First-principles data

- Y2Zr2O7 (yttrium zirconate) [Fd-3m]: r²SCAN shifted to the HSE06 gap onset of direct absorption at 10 per μm 6.04 eV, direct absorption at 589 nm 0.00 per μm, efficiency of an ideal solar cell 0.5 μm thick by direct absorption 0.0 %
- FrCuNpSe3 (francium copper neptunium selenide) [Cmcm]: r²SCAN+rVV10 mean Bader charge (Fr) 0.81 e, mean Bader charge (Cu) 0.35 e, mean Bader charge (Np) 1.87 e, mean Bader charge (Se) -1.01 e
- MgCuAl [Imma]: r²SCAN (remark: metallic, and in good metals electrons carry most of the heat) electronic thermal conductivity by Wiedemann Franz at 300 K 120 W/(m K), bulk over shear modulus 1.46, longitudinal sound speed 6.54 km/s, transverse sound speed 3.91 km/s, mean sound speed 4.33 km/s, Debye temperature 516 K, minimum lattice thermal conductivity 1.3 W/(m K)
- Ni2MnF6 (nickel manganese fluoride) [P-31m]: r²SCAN+U volume 11.7 Å³ per atom
- LaRu2GeN [Cmcm]: r²SCAN states at the Fermi level per eV per atom of its element (La 5d) 0.32, states at the Fermi level per eV per atom of its element (La 4f) 0.060, states at the Fermi level per eV per atom of its element (Ru 4d) 0.73, states at the Fermi level per eV per atom of its element (Ge 4s) 0.025, states at the Fermi level per eV per atom of its element (Ge 4p) 0.14, states at the Fermi level per eV per atom of its element (N 2p) 0.18
- AgCuO2 (silver copper oxide) [P63/mmc]: r²SCAN+U volume 11.7 Å³ per atom [observed: AgCuO2 (R-3m): volume = 12.39 Å³/atom (diffraction)]
- Rb3Mg2PaO6 [C2/m]: HSE06 calculated band gap 5.04 eV
- Cs6H2ClF3 [C2/m]: r²SCAN+rVV10 nearest neighbours (Cs–F) 2.93 Å, nearest neighbours (Cs–H) 3.15 Å, nearest neighbours (Cs–Cl) 3.32 Å
- YPd5As2 (yttrium palladium arsenide) [Immm]: r²SCAN mean Bader charge (Y) 1.85 e, mean Bader charge (Pd) -0.28 e, mean Bader charge (As) -0.23 e
- intermetallic ZrNi2Ga2 [P4/nmm]: r²SCAN colour CIELAB (L*) 74, colour CIELAB (a*) 3, colour CIELAB (b*) 7, colour CIELAB (C*) 7
- BiClF8 [P-1]: r²SCAN with spin–orbit coupling r2SCAN gap with the coupling 2.97 eV
- Tl5AcSe4 (thallium actinium selenide) [C2/m]: r²SCAN+rVV10 mean Bader basin volume (Tl) 31.7 Å³, mean Bader basin volume (Ac) 25.6 Å³, mean Bader basin volume (Se) 34.7 Å³